Calculated properties

| formula | space group | measured | theory | ΔH$_{f}$ [eV/atom] |
|---|---|---|---|---|
| Ir$_{2}$Lu | Fd-3m | - | r2SCAN0 | -0.94 |
| AgTi$_{2}$ | I4/mmm | formation enthalpy = -6.901 kJ/mol (powder, direct synthesis calorimetry) | HSE06+D3 | -0.03 |
| defect chalcopyrite Ga$_{2}$CdS$_{4}$ | I-4 | - | PBE+D3 | -0.72 |
| La$_{5}$Si$_{3}$ | I4/mcm | - | r2SCAN | -0.68 |
| zero-dimensional perovskite Cs4PbBr6 | R-3c | - | rVV10 | -1.63 |
| CsCl-type AlCo | - | formation enthalpy = -26.4 kcal/mol (298 K) | PBE | -0.59 |
| ZrCl$_{4}$ | P2/c | formation enthalpy = -980.52 kJ/mol (polycrystal, 298.15 K, chlorination calorimetry) | HSE06+D3 | -2.03 |
| NbAgO$_{3}$ | Pbcm | - | HSEsol | -1.99 |